Calculated properties

According to DFT (PBEsol), Zr3Mn2Pd (P4/mmm) has a V/N of 16.4 Å³ per atom.

According to hybrid DFT (HSE06), Sr3Hg2Mg2P4 (P-3m1) has a density of electronic states g(E) within roughly 0.4 eV on either side of the Fermi level of 0.300 states/eV per atom, a VRH shear modulus G of 30.15 GPa, a Young's modulus E in the Hill approximation of 75.77 GPa, an elastic tensor component C11 of 109.0 GPa, an elastic tensor component C12 of 36.11 GPa and an elastic tensor component C13 of 26.91 GPa.

At the HSEsol level, NbRhCo4 (F-43m) shows a magnetic moment per atom of 1.31 μB/atom.

At the AM05 level, NaAgGa2O4 (R-3m) (1 + 1 superlattice) shows a V/N of 12.3 Å³ per atom.

At the DFT (PBEsol) level, MgZnCuInS4 (I-4) (+2.25% shear strain between [001] and [110]) shows a computed Eg^dir of 0.955 eV.

According to DFT (PBEsol), Ti10CdIn (C2/m) has a polycrystalline longitudinal sound velocity of 5.526 km/s, a vt (polycrystal) of 2.776 km/s and a θD^el of 359.2 K.

According to MN15-L, Pt3Au2Cu (P-3m1) (-1.5% uniaxial strain along [1-100], other dimensions held) has a computed energy band gap of 0.00 eV.

At the hybrid DFT (HSE06) level, HfZrN (Cmmm) shows a computed energy band gap of 0.00 eV.

At the DFT (r2SCAN) level, NaInTiF6 (P312) shows a V/N of 17.1 Å³ per atom.

According to DFT (r2SCAN), Na2Li2HfO4 (C2/m) has a static dielectric constant of 10.2.

At the DFT (r2SCAN) level, InGaSSe2 (Cc) shows a computed energy band gap of 1.50 eV.

According to hybrid DFT (HSE06), Al4SbBi3 (P-43m) has an incompressibility of 48 GPa.

At the hybrid DFT (HSE06) level, Sc4C2SbP (P-6m2) (remark: without LO-TO splitting) shows a highest phonon wavenumber at q = 0 (without LO–TO splitting) of 558 cm-1.

According to PBEsol+SOC, Hf3V2In (Cmmm) has a magnetic moment per atom of 0.73 μB/atom.

According to hybrid DFT (HSE06), CsKGaCl5 (Imm2) has a computed energy band gap of 4.90 eV.

In the lab, unstrained SnO2 (P42/mnm) shows a thermal conductivity of 0.302 W/(cm K), or 30.2 W/(m K) (ceramic, 310.5 K, 98 wt% SnO2, bulk density 6.56 g/cm3) and a thermal conductivity of 98 W/(m K) (along c, 300 K). In the lab, unstrained SnO2 (rutile, P42/mnm) shows a thermal conductivity of 55 W/(m K) (in the basal plane). At the DFT (PBEsol) level, rutile SnO2 (P42/mnm) (-1.5% uniaxial strain along [110]) shows a lowest zone-centre optic mode frequency (negative when imaginary) of 93.57 cm-1, a directionally averaged lattice thermal conductivity κL at 300 K of 36.73 W/m-K, a κL (⊥ c, 300 K) of 31.54 W/m-K, a κL along the c axis at 300 K of 47.10 W/m-K and a direction-averaged lattice contribution to the thermal conductivity at 300 K with every element isotopically pure of 38.54 W/m-K.

According to hybrid DFT (HSE06), FePdPt2 (P4/mmm) (+0.75% uniaxial strain along [110]) has a V/N of 14.7 Å³ per atom.

At the r2SCAN+rVV10 level, InGaTe2 (P4/mmm) shows a V/N of 27.5 Å³ per atom.

According to hybrid DFT (HSE06), Ba4SrAu2S7O (Cm) (-1.5% biaxial strain in the (100) plane) has a V/N of 26.1 Å³ per atom.

According to rVV10, AgZn2AlO4 (I-42m) has a computed Eg^dir of 0.677 eV.

At the SCAN0 level, Al4P3As (Amm2) (-1.5% biaxial strain in the (010) plane) shows a computed energy band gap of 2.80 eV.

At the hybrid DFT (HSE06) level, HfZr3Pd2 (P4mm) (at 4 GPa) (remark: without LO-TO splitting) shows a highest phonon wavenumber at q = 0 (without LO–TO splitting) of 241 cm-1.

When unstrained Fe3Pt (ordered fcc, Pm-3m) is measured, the ordered moment is 2.7 μB (for Fe). At the DFT-LDA level, L12 Fe3Pt (Pm-3m) (+2.4% biaxial strain in the (110) plane, other dimensions held) shows a density of electronic states g(E) within roughly 0.2 eV on either side of the Fermi level of 1.260 states/eV per atom, an average electron speed at the Fermi level of 2.829 10⁵ m/s, a spin polarization near the Fermi level of -57.87 % and a largest atomic spin magnetic moment of 2.691 μ_B.

At the r2SCAN+rVV10 level, GaTaO4 (C2/m) shows a harmonic average of the effective mass of holes over crystal directions of 2.586 m_0.

According to EAM (force field), TiNiCuAl (P63mc) has an elastic tensor component C44 of 19.15 GPa, a Voigt-Reuss-Hill Poisson ratio ν_VRH of 0.374, a polycrystalline longitudinal sound velocity of 4.449 km/s, a vt (polycrystal) of 1.994 km/s and a θD^el of 270.7 K.

Experiment gives unstrained SnTe (NaCl type, Fm-3m) a band gap of 0.18 eV (300 K). According to HISS+SOC, β-SnTe (+2% uniaxial strain along [110]) has a computed energy band gap of 0.00 eV.

According to DFT (PBEsol), CuGaSn (F-43m) has a θD^el of 220.7 K.

According to LAK, RbRhTe2 (R-3m) has a computed energy band gap of 0.80 eV.

At the DFT (r2SCAN) level, Na2SiSeO6 (R3) (+0.75% biaxial strain in the (11-20) plane) shows a lowest zone-centre optic mode frequency (negative when imaginary) of 197.8 cm-1, a one-third of the trace of the high-frequency dielectric tensor of 3.049 and a directionally averaged long-wavelength refractive index of 1.746.

As measured, IrSn2 (Fm-3m) has a = 6.34 Å (cF12). At the DFT (r2SCAN) level, IrSn2 (Fm-3m) shows a lattice constant a of 6.368 Å, a ρ_calc of 11.05 g cm⁻³, an average nearest-neighbour interatomic distance of 2.758 Å and a mean Ir–neighbor distance (8 nearest neighbors) of 2.758 Å.

At the AM05 level, chalcopyrite CdGeAs2 shows a V/N of 25.3 Å³ per atom.

At the DFT-LDA level, MgLaAgIn (F-43m) shows a V/N of 23.2 Å³ per atom.